First-principles data

NdIrGe (Pnma) / DFT-PBE / E_f: -0.81 eV per atom
RbAuBr₄ (C2/c) / DFT-PBE / E_f: -0.78 eV per atom; vs expt.: RbAuBr4 (P21/c): formation enthalpy = -0.8594 eV/atom (isoperibol solution calorimetry)
EuNiAl₄ (Cmcm) / DFT-r2SCAN / calculated VBM–CBM gap: 0.00 eV
CsLuS₂ (P6₃/mmc) / DFT-PBE / average volume per atom: 28.2 A^3/atom
CdAlPS (Pmn2₁) / r²SCANh / E_f: -0.82 eV per atom
MgRu₂Sb (P6₃/mmc) / DFT-r2SCAN / total magnetic moment per atom: 0.00 μB per atom
Li₂Mn₂O₃ (I-4m2), start: HSE06 / spin-polarised G0W0 from HSE06 (with PBE+U's spin-orbit coupling added) / G0W0(HSE06) quasiparticle gap including SOC: 3.80 eV / conduction-band-edge exchange splitting ΔEex (G₀W₀/HSE06 + SOC): 0.00 eV / HSE06+G0W0+SOC energy of the lowest empty d level relative to the conduction band minimum: 2.11 eV
Hf2V2C3 (C2/m) / DFT-r2SCAN / total magnetic moment per atom: 0.00 μB per atom